Simulation summary

GGA-PBEsol run on YLaSi2O7 in C2 finished: conduction-band effective mass = 0.55 m_0
GGA-PBEsol run on CdS in P63mc, at the lattice parameters of CdSe finished: softest optical mode frequency at q = 0 (negative if unstable) = 47.22 cm⁻¹
LDA run on CoSbO4 in I-4m2, (100) in-plane biaxial strain of +1.6% (remark: doubtful) finished: maximum spin magnetic moment on a single atom = 0.639 μB
RPBE run on WCr7N8 in P3m1, at the lattice parameters of WMo7N8 (remark: doubtful) finished: calculated energy band gap = 0.00 eV
HSE06@PBE run on ordered WS1.5Te0.5 in P3m1 finished: calculated energy band gap = 1.02 eV
PBE+D3(BJ) run on Li2TiWF12 in R-3m, +3% biaxial strain in the (0001) plane finished: lattice parameter a = 5.904 Å, unit-cell parameter c = 26.27 Å, crystal density = 2.975 g cm⁻³, mean nearest-neighbour distance = 1.863 Å, minimum distance from F to its nearest neighbors = 1.858 Å, distance from fluorine to the furthest atom in its first coordination sphere = 1.895 Å
MACE-MPA-0 (machine-learned potential) run on CoNi4Si10 in R-3m (remark: without LO-TO splitting) finished: highest Γ-point phonon frequency = 345 cm⁻¹
HSE06@PBE run on In2GeSiO7 in Cm finished: calculated energy band gap = 3.95 eV
PET-OMat-S (machine-learned potential) run on FeS in F-43m finished: V/N = 16.2 Å3/atom [measured: FeS (P-62c): volume 15.09 Å³/atom (diffraction)]
GGA-PBE run on B2 LiAg finished: N(E) within ~0.2 eV of EF = 0.292 states/eV per atom
PET-MAD-S 1.6 (machine-learned potential) run on Ti4AgCu3 in Amm2, (001) in-plane biaxial strain of -1% finished: V/N = 14.7 Å3/atom
HSE06@PBE run on SnGeO2 in Cm finished: calculated minimum direct energy gap = 3.049 eV
GGA-PBE run on CdGeTi2O6 in R3 finished: softest optical mode frequency at q = 0 (negative if unstable) = 109.1 cm⁻¹
SevenNet-0 (machine-learned potential) run on T1-phase NaNbO3 in Cmcm finished: E − E(R3c) = 10.99 meV atom⁻¹
PET-OMat-S (machine-learned potential) run on ordered Sn0.5Ge0.5S in Cm finished: V/N = 23.4 Å3/atom
GGA-PBE run on Ta2Nb2VN5 in C2/m finished: ΔEf = -1.14 eV atom⁻¹
GGA-PBE run on Mn4O3S3 in R32, (0001) biaxial strain, ε∥ = +3%, ε⊥ = 0 finished: mean nearest-neighbour distance = 2.133 Å, minimum distance from Mn to its nearest neighbors = 2.026 Å, distance from manganese to the furthest atom in its first coordination sphere = 2.285 Å
rev-vdW-DF2 run on Mo4STe7 in Cm finished: V/N = 24.5 Å3/atom
GGA-PBE run on Li3As in Fm-3m finished: compression modulus = 40 GPa
PET-MAD-S 1.6+D3(BJ) (machine-learned potential) run on LiGaSTe in R3m finished: C44 = 10.49 GPa
GGA-PBEsol run on Pb2ZrHfO6 in Cm (remark: doubtful: it includes the strain energy of another functional's geometry) finished: ΔEf = -2.59 eV atom⁻¹
MACE-MPA-0 (machine-learned potential) run on MoTe2, ultrathin sheet, uniaxial strain εxx = +6%, x ∥ shortest lattice vector finished: strain energy Es = 18.52 meV atom⁻¹, uniaxial stress (tension positive) = 2.609 N/m
HSE06@PBE run on SiO2 in P1, -1% biaxial strain in the (001) plane finished: calculated minimum direct energy gap = 7.509 eV [measured: unstrained SiO2 (P42/mnm): optical gap 8.75 eV (single crystal, 290 K, optical absorption threshold)]
GGA-PBE run on YScO3 in P3m1 finished: V/N = 12.6 Å3/atom
LDA run on B2 ZnTi in Pm-3m finished: compression modulus = 142 GPa
GGA-PBE run on Li2MgIn in Fm-3m finished: N(E) within ~0.2 eV of EF = 0.312 states/eV per atom, Fermi-surface average of vF = 9.974 10⁵ m/s
LAK run on Ge2Si in C2/m finished: calculated minimum direct energy gap = 1.513 eV
r²SCAN run on ordered Sc0.8Ga0.2N in Immm, at the lattice parameters of Sc4InN5 finished: transverse acoustic velocity vT in polycrystalline form = 5.098 km/s, Debye temperature from elastic constants = 740.8 K
LDA run on Na2Ba6TaBiO12 in R-3 finished: crystal density = 6.696 g cm⁻³, mean nearest-neighbour distance = 2.240 Å, lattice parameter a = 10.23 Å, unit-cell parameter c = 11.91 Å, Ta-site bond length averaged over the 6 nearest neighbours = 2.005 Å
PET-OMAD-S (machine-learned potential) run on In2B3NAs4 in R3m (remark: without LO-TO splitting) finished: highest Γ-point phonon frequency = 947 cm⁻¹
r²SCAN run on Au3Ge in Fm-3m, at 15 gigapascals finished: lattice parameter a = 6.388 Å, crystal density = 16.90 g cm⁻³, mean nearest-neighbour distance = 2.766 Å, minimum distance from Ge to its nearest neighbors = 2.766 Å, distance from germanium to the furthest atom in its first coordination sphere = 2.766 Å, dilatation ΔV/V = -8.790 %
GGA-PBEsol run on NbOs2Al in Fm-3m finished: N(E) within ~0.2 eV of EF = 0.101 states/eV per atom